Within r²SCAN+U, rhombohedral NiAsO$_{3}$ (R$\bar{3}$) is found to have a modulus of rigidity of 34 GPa and an E of 87 GPa.
Within DFT (r2SCAN), the (101) surface of Hf6CN2 (P-31m) is found to have a surface formation energy of 2.10 J/m^2.
tetragonal praseodymium rhodium iodide PrRhI (P4/nmm) was studied in r²SCAN+D4, where its mass per unit volume equals 7.02 g/cm^3, its energy relative to the most stable decomposition products equals 171 meV per atom and its total density of states (TDOS) at E$_{F}$ equals 0.24 per eV per atom.
PbBi12O20 (I23) was studied in DFT (r2SCAN), where its volume equals 16.5 Å3/atom. Measurements on it find a volume of 16.52 Å³/atom (293 K, diffraction).
tetragonal intermetallic Ti$_{2}$Pd$_{9}$Bi (P4/mmm) was studied in DFT (r2SCAN), where its mass per unit volume equals 11.20 g/cm^3, its energy relative to the most stable decomposition products equals 13 meV per atom, its atomisation energy per atom equals 4.55 eV per atom and its total density of states (TDOS) at E$_{F}$ equals 0.42 per eV per atom.
Within DFT (r2SCAN), the (10-12) surface of Ba2CaO3 (P-3m1) is found to have a surface formation energy of 0.39 J/m^2.
Within r²SCAN-L, MoSi2-type OsAl$_{2}$ is found to have a magnetic moment per atom of 0.00 μB/atom.
tetragonal intermetallic Ca$_{2}$Zn$_{3}$Ga$_{5}$ (P$\bar{4}$m2) was studied in r²SCAN+rVV10, where its Wulff-averaged surface energy equals 1.156 J/m^2, its relative area of the most exposed facet family in the Wulff construction equals 37 %, its Wulff shape flatness equals 1, its elongation of the equilibrium crystal habit equals 1.05, its Wulff crystal sphericity equals 0.95 and its E$_{form}$ (5 nm NP) equals -0.260 eV per atom.